Crystal	Symmetry	Method	Remark	Result	observed
Na$_{2}$PtH$_{6}$	Fm$\bar{3}$m	HSE06	-	bulk modulus in HSE06 24 GPa; shear modulus in HSE06 17 GPa; Young's modulus in HSE06 41 GPa	-
SiSe	Cmc2$_{1}$	HSE06+D3	-	bulk modulus in HSE06 33 GPa; shear modulus in HSE06 24 GPa; Young's modulus in HSE06 59 GPa	-
Cu$_{2}$Al$_{2}$Te$_{3}$Se	C2	HSE06+D3	-	bulk modulus in HSE06 64 GPa; shear modulus in HSE06 27 GPa; Young's modulus in HSE06 72 GPa; mean sound speed 2.521 km/s; shear modulus of the softest plane and direction 16.4 GPa	-
MgCdO$_{2}$	R$\bar{3}$m	HSE06	-	bulk modulus in HSE06 152.6 GPa; shear modulus in HSE06 76 GPa; Young's modulus in HSE06 196 GPa	-
Zr$_{3}$GeO$_{8}$	I$\bar{4}$2m	HSE06	-	bulk modulus in HSE06 221 GPa; shear modulus in HSE06 62 GPa; Young's modulus in HSE06 169 GPa	-
rock-salt NiO	-	HSE06	-	bulk modulus in HSE06 212 GPa; shear modulus in HSE06 108 GPa; Young's modulus in HSE06 276 GPa	bulk modulus = 195 GPa (bunsenite, adiabatic, compression data refitted with Birch-Murnaghan equation), shear modulus = 84 GPa (298 K, fully dense), Young's modulus = 231.9 GPa (single crystal, 298 K)
Ba3Y4O9	R32	HSE06	-	bulk modulus in HSE06 110 GPa; shear modulus in HSE06 52 GPa; Young's modulus in HSE06 134 GPa	-
pyrochlore Y$_{2}$V$_{2}$O$_{7}$	-	HSE06	-	bulk modulus in HSE06 216 GPa; shear modulus in HSE06 102 GPa; Young's modulus in HSE06 264 GPa	-
layered LiNbO$_{2}$	-	HSE06	-	bulk modulus in HSE06 172 GPa; shear modulus in HSE06 110.8 GPa; Young's modulus in HSE06 273 GPa	-
Sb$_{3}$AsTe$_{3}$	R3m	HSE06+D3	relaxed again to a c axis 6% shorter than its try's	bulk modulus in HSE06 52 GPa; shear modulus in HSE06 36.7 GPa; Young's modulus in HSE06 89 GPa	-
clausthalite (PbSe)	-	HSE06	-	bulk modulus in HSE06 51 GPa; shear modulus in HSE06 30 GPa; Young's modulus in HSE06 75 GPa	bulk modulus = 54 GPa (cubic, from elastic constants), shear modulus = 25.3 GPa (300 K, ultrasonic pulse-echo), Young's modulus = 65.2 GPa (300 K, from measured sound speeds, ultrasonic pulse-echo)
AgScSe2	P-3m1	HSE06+D3	-	bulk modulus in HSE06 77 GPa; shear modulus in HSE06 29 GPa; Young's modulus in HSE06 77 GPa; mean sound speed 2.415 km/s; shear modulus of the softest plane and direction 22.7 GPa	-